DFT results

| Formula | Space group | Case | Theory | Cell volume per atom [Å3/atom] | measured |
|---|---|---|---|---|---|
| Y2AgGa | P4/mmm | at 1.5 GPa | GGA-PBE | 23.1 | - |
| MnVSr<sub>3</sub>O<sub>8</sub> | R3m | (0001) biaxial strain, ε = +3% | GGA-PBEsol | 14.2 | - |
| NiMnPtFe | Pmmm | - | GGA-PBE | 13.1 | - |
| lithium carbonate | C2/m | - | GGA-PBEsol | 8.9 | Li2CO3 (C2/c): volume 9.74 Å³/atom (diffraction) |
| TiZrN<sub>2</sub> | P-6m2 | - | GGA-PBEsol | 10.8 | - |
| FeCrO<sub>3</sub> | R3c | - | vdW-DF-cx | 9.6 | - |
| ScMg<sub>4</sub>Ca | P-6m2 | - | GGA-PBE | 25.7 | - |
| defect chalcopyrite CdGa2Te4 | I-4 | - | DFT-LDA | 30.8 | volume 31.32 Å³/atom (diffraction) |